Computed values

Sn2BiTaO6 (Pmm2) by rVV10 => wavenumber of the lowest-lying optical phonon at the Brillouin zone centre (negative if imaginary) -164.6 cm^-1
NaMnFeF6 (P321) by PBE+U => max. atomic spin moment ms 4.670 Bohr magnetons [measured: ordered moment 4.7 μB (for Mn, 2 K, neutron powder diffraction)]
rock-salt MgS (Fm-3m), +0.75% biaxial strain in the (111) plane by GGA-PBEsol => a-axis length 5.197 Å, theoretical density 2.667 g/cm3, mean nearest-neighbour (NN) spacing 2.599 Å, shortest center-to-vertex distance in the Mg coordination polyhedron 2.599 Å, first-shell Mg bond distance (max.) 2.599 Å, ε⊥ (normal to the (111) plane) -0.423 % [measured: unstrained MgS (Fm-3m): a = 5.2 Å (298 K, X-ray powder diffraction); unstrained MgS (cubic, Fm-3m): density 2.68 g/cm³ (theoretical density)]
ordered Zn0.5Mg0.5O (P4/nmm) by GGA-PBE => theoretical density 3.428 g/cm3, mean nearest-neighbour (NN) spacing 2.061 Å, a-axis length 2.914 Å, average of the 5 shortest interatomic distances from the Zn site 2.106 Å
MnGa2S4 (I-4), spins ferromagnetic by GGA-PBEsol => E_form -0.64 eV atom⁻¹
TbNiSb (F-43m) by PET-OMat-S (machine-learned potential) => volume per atom 21.5 Å³ per atom [measured: volume 21.11 Å³/atom (diffraction)]
rock salt LiCl (Fm-3m), +2% equibiaxial strain in (110), other strain components zero by r²SCAN => E(ε) − E(0) 3.230 meV/atom, mean biaxial stress (tension positive) 1.591 GPa
CaSi2 (I4/mmm) by GGA-PBEsol => c-axis resistivity–mean free path product 21.50 10⁻¹⁶ Ω m², energy relative to the R-3m (form 1) phase 165.8 meV/atom
MgPb2Hg3S6 (P4/mmm) by LDA (remark: doubtful: it includes the strain energy of another functional's geometry) => E_form -0.48 eV atom⁻¹
half-Heusler YNiBi (F-43m) by GGA-PBE => wavenumber of the lowest-lying optical phonon at the Brillouin zone centre (negative if imaginary) 143.8 cm^-1
ordered Hf0.4Ti0.6N (C2/m), +2% equibiaxial strain in (001), other strain components zero by PET-MAD-S 1.6 (machine-learned potential) => E(ε) − E(0) 14.45 meV/atom, mean biaxial stress (tension positive) 10.59 GPa
BaLiAgGeSe4 (I-4), +3% strain applied along the [001] axis by PET-MAD-S 1.6+D3(BJ) (machine-learned potential) => volume per atom 26.1 Å³ per atom